DFT results

crystal, space group, case, experiment, method, remark, result
hafnium telluride Hf2Te, C2/m, -, -, G₀W₀@r²SCAN, -, hot-electron lifetime at 2 eV (G0W0) 4.9 fs; λ_IMFP of electrons at an energy of 2 eV (G0W0) 1.3 nm; λ_IMFP of electrons at an energy of 5 eV (G0W0) 0.3 nm; inelastic lifetime τ of 2 eV holes in the G0W0 approximation 3.4 fs; hole IMFP at 2 eV (G0W0) 0.7 nm
ZnAl10O16, R3m, -, -, r²SCAN0, -, heat of formation -3.3 eV per atom
CaLa4Si3O13, P-3, -, -, r2SCAN meta-GGA, -, magnetic moment per atom 0.0 μB/atom
Rb3Au3P2, R-3m, -, -, "full matrix elements in PBEsol, on HSE06's bands", -, full-matrix-element hole mobility 10 cm² V⁻¹ s⁻¹
La4P3Se, Cmmm, -, -, r2SCAN meta-GGA, -, "r2SCAN resistivity of a square wire of width 8 nm at 300 K, including any spin-orbit correction 49.9 uOhm cm; electron transport relaxation time τ_tr at 300 K (Drude model, r2SCAN, incl. any SOC correction) 19.2 fs; r2SCAN Ziman electron-phonon resistivity at 77 K, SOC-corrected where applicable 3.17 uOhm cm; Drude plasma energy at the r2SCAN level, with any correction for the spin-orbit interaction 3.33 eV; r2SCAN phonon-limited temperature coefficient of resistivity α at 300 K with any correction for spin-orbit coupling 0.371 % per K; resistivity anisotropy ρ_max/ρ_min 1.08"
CdAlSbS, Pmn2_1, -, -, r²SCAN+rVV10, -, compression modulus 57 GPa
Er4UC4, C2/m, -, -, r2SCAN meta-GGA, -, spectral width of the hyperbolic region 0.00 eV; C* 2; CIE L* 70.4; a* (CIE 1976 L*a*b*) 1; CIE b* 2; plasma energy (minimum over polarisation directions) 1.22 eV
CsNb4O5F, P4/mmm, -, -, r2SCAN meta-GGA, -, ρ 6.58 g cm⁻³; energy above the lowest-energy combination of other phases -3 meV/atom; cohesive energy (E_coh) 6.29 eV per atom; density of states at the Fermi level 0.17 per eV per atom
scandium telluride ScTe2, P-3m1, temperature: 300, -, r²SCAN+rVV10, "without scattering by electrons; metallic, and in good metals electrons carry most of the heat; the lattice part leaves out scattering by electrons, so may be too high", "lattice contribution to the thermal conductivity at 300 K, maximized over direction (Boltzmann equation, r2SCAN functional) 6.67 W/(m·K); κ_L (avg., isotopically pure, 300 K, r2SCAN-BTE) 5.03 W/(m·K); r2SCAN-BTE κ_l ∥ a at 300 K 6.67 W/(m·K); b-axis lattice thermal conductivity at 300 K from the Boltzmann transport equation with r2SCAN 6.67 W/(m·K); c-axis lattice thermal conductivity at 300 K from the Boltzmann transport equation with r2SCAN 1.46 W/(m·K)"
D019 Ti3In(0001) surface, -, -, -, r²SCAN+rVV10, -, γ_surf 1.8 J/m2
Ti3V2O9, C2/c, -, -, r²SCAN+U, -, "Λ_50 (r2SCAN+U phonon BTE, 300 K) 44.4 nm; 4-phonon to total scattering rate ratio τ_4ph⁻¹/τ_tot⁻¹ for heat-carrying modes (phonon BTE, r2SCAN+U, 300 K) 6.3 %; normalised phonon thermal conductivity κ_ph/κ_ph,bulk at grain size d = 50 nm and T = 300 K (r2SCAN+U) 60.3 %"
Cu2HgSnSeS3, Cm, -, -, r2SCAN meta-GGA, -, heat of formation -0.4 eV per atom
holmium gallium germanide Ho4GaGe3, Pmm2, -, -, r2SCAN meta-GGA, -, "λ⟨ω²⟩ (r2SCAN, with any SOC correction) 84 meV²; α²F-weighted log-average phonon energy from r2SCAN, including any correction for SOC 14.1 meV"
K2TeS2(111) surface, Cmc2_1, -, -, r²SCAN+rVV10, -, γ_surf 0.3 J/m2
Sc5CCl8(100) surface, C2/m, -, -, r2SCAN meta-GGA, -, γ_surf 0.1 J/m2
lanthanum niobium germanide LaNbGe3, P6_3/mmc, -, -, "r²SCAN+rVV10, for the best-conducting or the mean polarisation", above a zero of ε1 at 0.61 eV that is too damped to count, lowest plasmon energy (best-conducting or mean polarization) 16.26 eV
D019 Fe3Ge, P63/mmc, -, -, r2SCAN meta-GGA, -, ρ 8.15 g cm⁻³; energy above the lowest-energy combination of other phases 37 meV/atom; cohesive energy (E_coh) 4.51 eV per atom; density of states at the Fermi level 0.54 per eV per atom
potassium titanium oxide K6Ti2O7, P2_1/c, -, -, HSE06 hybrid DFT, -, theoretical smallest valence-to-conduction band separation at the same k-point 4.96 eV; ρ 2.53 g cm⁻³; energy above the lowest-energy combination of other phases -8 meV/atom
lithium manganese vanadium fluoride LiMnVF6, P321, -, "volume = 11.32 Å³/atom (293 K, diffraction)", r²SCAN+U, -, V/N 11 Å³ per atom
Mg3Au2Zn, P-3m1, (10-10) surface, -, r2SCAN meta-GGA, -, γ_surf 1.0 J/m2
tin telluride Sn2Te5, R-3m, -, -, r2SCAN meta-GGA, -, heat of formation -0.1 eV per atom
zinc indium aluminum telluride ZnInAlTe4, P2/m, -, -, r²SCAN+rVV10, -, magnetic moment per atom 0.0 μB/atom
copper technetium bromide Cu2TcBr6, R-3, -, -, r2SCAN meta-GGA, -, V/N 27 Å³ per atom
Ca3Ge2O7, Cmc2_1, -, -, Boltzmann equation in r²SCAN, -, "coherence fraction κ_C/(κ_P + κ_C) at 300 K from r2SCAN BTE calculations 18.35 %; max-to-min anisotropy ratio of the phonon thermal conductivity at 300 K from r²SCAN BTE calculations 1.15; lowest directional κ_L at 300 K (r2SCAN, phonon BTE) 4.50 W/(m·K); average relative linewidth ⟨Γ/ω⟩ at 300 K from the r2SCAN phonon Boltzmann equation 2.70 %; r2SCAN BTE lattice thermal conductivity at 300 K, averaged over x, y and z 4.89 W/(m·K); direction-averaged κ_L (r2SCAN, 300 K, 20 nm grains) 2.66 W/(m·K)"